Calculated properties

DFT-HSE06 run on SrMg2P2 in P-3m1 finished: theoretical minimum direct band gap = 2.99 eV, theoretical electronic band gap Eg with SOC included = 2.08 eV
the RPA on the volume (on r2SCAN's orbitals) run on Th2Cu2Sn in Cmmm finished: RPA atomic volume = 22.85 Å³/atom
DFT-r2SCAN run on HgP in R-3m (remark: with spin-orbit coupling) finished: energy relative to competing phases = 67 meV atom⁻¹
DFT-r2SCAN run on Mn2ZnN(150) surface in Cmcm finished: surface energy per unit area = 1.00 J/m2
r2SCAN+rVV10 run on Ba2Sc2O5 in Pbam finished: density = 5.30 g/cc, energy relative to competing phases = 21 meV atom⁻¹, crystal binding energy relative to isolated atoms = 6.50 eV atom⁻¹
DFT-r2SCAN run on Mn3Ga2Al2(001) surface in I4/mmm finished: surface energy per unit area = 0.83 J/m2
DFT-PBEsol run on Ti4Ni4Ge7(100) surface in I4/mmm, without spin polarization finished: vacuum work function = 4.76 eV
DFT-r2SCAN run on calcite-type SrCO3 finished: shear modulus of elasticity = 22 GPa, Young's modulus of elasticity = 59 GPa; vs experiment: SrCO3 (Pnma): shear modulus 31 GPa (Brillouin scattering)